PET-OMat-S (machine-learned potential) predicts that ZrRuNiZn in Pmmm has a volume of 14.8 Å3/atom. MACE-MPA-0 (machine-learned potential) predicts that monoclinic Li₂SrSiSSe₃ in Cm has a volume of 23.0 Å3/atom. PBEsol gives hexagonal AlGaLa in P6₃/mmc a volume of 23.8 Å3/atom. r2SCAN predicts that BeZnPb2Sb3P in P1 has a volume of 28.7 Å3/atom. In the lab, SiC (8-layer polytype, P63mc) at ambient pressure shows a volume of 10.34 Å³/atom (diffraction). GFN1-xTB (tight binding) gives 8H-SiC (at 6 GPa) a volume of 11.0 Å3/atom. r2SCAN+rVV10 predicts that Sr2NiCuAs2 in P-6m2 has a volume of 21.6 Å3/atom. SevenNet-l3i5 (machine-learned potential) predicts that orthorhombic Ta₃HfCN₃ in Amm2 has a volume of 11.2 Å3/atom. TPSS predicts that hexagonal Al₃Rh in P6₃/mmc has a volume of 15.3 Å3/atom. optPBE-vdW gives tetragonal GaIn₃Sc₄Sr₄ in I4mm (-1% uniaxial strain along [110]) a volume of 31.3 Å3/atom. r2SCAN gives RbKO2 in C2/c (+0.75% uniaxial strain along [001]) a volume of 20.5 Å3/atom. PBEsol predicts that rhombohedral AgScSeTe in R3̄m has a volume of 23.8 Å3/atom. SevenNet-0 (machine-learned potential) gives orthorhombic LiPdSc₂ in Immm a volume of 18.7 Å3/atom. r2SCAN+rVV10 predicts that orthorhombic Ru₃MnY₂Si₄ in C222 has a volume of 16.4 Å3/atom. HSE06 gives Sc2GaP in Cmcm (+1% biaxial strain in the (001) plane) a volume of 19.7 Å3/atom. MACE-MPA-0 (machine-learned potential) predicts that monoclinic Cu₂GeS₂Te in Cm has a volume of 21.5 Å3/atom. In experiments on unstrained TeO3 (R-3c), the volume is 11.35 Å³/atom (diffraction). TM predicts that TeO3 in R-3c (-1% biaxial strain in the (0001) plane) has a volume of 11.3 Å3/atom.